When orthorhombic Cs2Cd3Te4 (No. 72) is calculated with LAK, the atomic volume is 41.2 Å³/atom. Measurements on Cs2Cd3Te4 (Ibam) find a volume of 37.08 Å³/atom (diffraction).

We ran OFR2 on palladium and found that its aggregate shear modulus is 50.0 GPa, its isotropic modulus of elasticity E is 138 GPa, its orientation-averaged Poisson's ratio is 0.382, its single-crystal elastic constant C11 is 231 GPa, its single-crystal elastic constant C12 is 177 GPa and its single-crystal elastic constant C13 is 177 GPa. As measured, it has a shear modulus of 48.3 GPa, a Young's modulus of 124 GPa (fcc), a Poisson's ratio of 0.394 (fcc), a C11 of 224 GPa (fcc) and a C12 of 176.04 GPa (fcc, single crystal, 300 K, adiabatic).